| compound | space group | case | measured | theory | result |
|---|---|---|---|---|---|
| rhombohedral Ti3MgLi2O8 | R-3m, #166 | element: Li | - | r²SCAN+U | calculated energy gap E_g of the lithium-filled host 0.89 eV |
| Bi3O3ClF2 | Aem2 | - | - | GGA-PBE | total magnetic moment per atom 0.0 μB/atom |
| hexagonal Mo3Sc2Si | P6_3/mmc, #194 | - | - | GGA-PBE | E_f -0.2 eV per atom |
| monoclinic MnSe2O6 | P2_1/c, #14 | - | - | r²SCAN+U+rVV10 | theoretical density 4.21 g cm⁻³ |
| trigonal ZrThN2Se | P3m1, #156 | - | - | r2SCAN meta-GGA | theoretical density 7.99 g cm⁻³; atomization energy per atom 6.70 eV per atom |
| orthorhombic MnClF | Pmmn, #59 | - | - | r²SCAN+rVV10 | maximum on-site magnetic moment 4.14 μ_B; μ_0M 0.00 T; lowest energy among non-FM spin configurations, referenced to FM -35.2 meV per magnetic atom |
| Th2Zn17-type Co17Y2 | - | - | Co17Y2 (Th2Ni17 type, P63/mmc): density = 8.003 g/cm³ (X-ray density) | GGA-PBE | theoretical density 8.13 g cm⁻³; signed distance to the hull of all other phases (positive above) -22 meV atom⁻¹; atomization energy per atom 5.03 eV per atom; density of states at the Fermi energy 1.10 per eV per atom |
| monoclinic MnPO4 | C2/c, #15 | - | - | r²SCAN+U+rVV10 | V/N 12 Å³ per atom |
| La2MgFeO6 | P21/c | - | - | r²SCAN+U | maximum on-site magnetic moment 3.32 μ_B; μ_0M 0.00 T; lowest energy among non-FM spin configurations, referenced to FM -3 meV per magnetic atom |
| hexagonal PaCsS3 | P6_3/mmc, #194 | - | - | HSE06 hybrid DFT | calculated minimum direct energy gap 2.22 eV |
| Mn2VO4 | Pna21 | - | - | r²SCAN+U | V/N 12 Å³ per atom |
| hexagonal TaBaSe3 | P6_3/mmc, #194 | - | - | r²SCAN+rVV10 | theoretical density 7.06 g cm⁻³; signed distance to the hull of all other phases (positive above) -8 meV atom⁻¹; atomization energy per atom 5.27 eV per atom; density of states at the Fermi energy 0.25 per eV per atom |
| hexagonal VMnS2 | P6_3mc, #186 | - | - | r2SCAN meta-GGA | maximum on-site magnetic moment 4.24 μ_B; μ_0M 0.00 T; lowest energy among non-FM spin configurations, referenced to FM -182 meV per magnetic atom |
| orthorhombic SrRbBr3 | Pnma, #62 | - | - | GGA-PBE | V/N 38 Å³ per atom |
| tetragonal Be2NiTa2 | P4/mbm, #127 | - | - | DFT-LDA | theoretical density 12.28 g cm⁻³; density of states at the Fermi energy 0.42 per eV per atom |
| cubic SnCs2GeBr6 | Fm-3m, #225 | - | - | r²SCAN+rVV10 | V/N 36 Å³ per atom |
| monoclinic BiCsGeS4 | P2_1, #4 | - | - | r²SCAN+rVV10 | E_f -0.8 eV per atom |
| moganite (SiO2) | - | - | SiO2 (quartz, P3121): band gap = 9.0 eV (approximate) | HSE06 hybrid DFT | calculated energy band gap 7.8 eV |
| Na2SiO3 | C2/m | - | - | r2SCAN meta-GGA | bulk modulus K 139 GPa |
| tetragonal FeLiPO4 | P4/n, #85 | - | FeLiPO4 (Pnma): volume = 10.41 Å³/atom (293 K, diffraction) | r²SCAN+U+rVV10 | V/N 14 Å³ per atom |
| orthorhombic AlLiS2 | Pmc2_1, #26 | - | - | derived from G0W0 with the Bethe-Salpeter equation (from r²SCAN) | calculated optical bandgap mismatch relative to a target of 5.2 eV 0.09 eV |
| tetragonal Rh2As | P4/nmm, #129 | - | - | r2SCAN meta-GGA | elastic shear modulus 44 GPa; Young's modulus (Y) 122 GPa |
| orthorhombic RuNiLiO4 | Imma, #74 | - | - | r²SCAN+U | E_f -1.5 eV per atom |
| rhombohedral Au3K3P2 | R-3m, #166 | - | - | HSE06 with spin-orbit coupling | calculated energy band gap 1.4 eV |
| orthorhombic Cr2TbB6 | Immm, #71 | - | - | GGA-PBE | E_f -0.6 eV per atom |
| rhombohedral Pb3Sr | R-3m, #166 | - | - | r2SCAN meta-GGA | total magnetic moment per atom 0.0 μB/atom |
| monoclinic MgAgF5 | P2_1/m, #11 | - | - | r2SCAN meta-GGA | mass loss as F2 in the first decomposition step 2.9 % |
| tetragonal Sn2InSm | P4/mmm, #123 | - | - | the free ion's multiplets | effective paramagnetic moment μ_eff of the isolated f-electron ion at 300 K 1.6 μ_B |
| cubic AlSb | F-43m, #216 | - | band gap = 1.6 eV (300 K) | HSE06 with spin-orbit coupling | calculated energy band gap 1.5 eV |
| orthorhombic U2GdO5F | Imm2, #44 | - | - | r2SCAN meta-GGA | theoretical density 9.85 g cm⁻³; atomization energy per atom 7.14 eV per atom |
| orthorhombic VCuKSe3 | Cmcm, #63 | - | - | r2SCAN meta-GGA | calculated energy band gap 0.0 eV |
| MgSc3B2O4 | R3m | - | - | GGA-PBE | theoretical density 3.43 g cm⁻³; signed distance to the hull of all other phases (positive above) 195 meV atom⁻¹; atomization energy per atom 6.25 eV per atom; density of states at the Fermi energy 0.14 per eV per atom |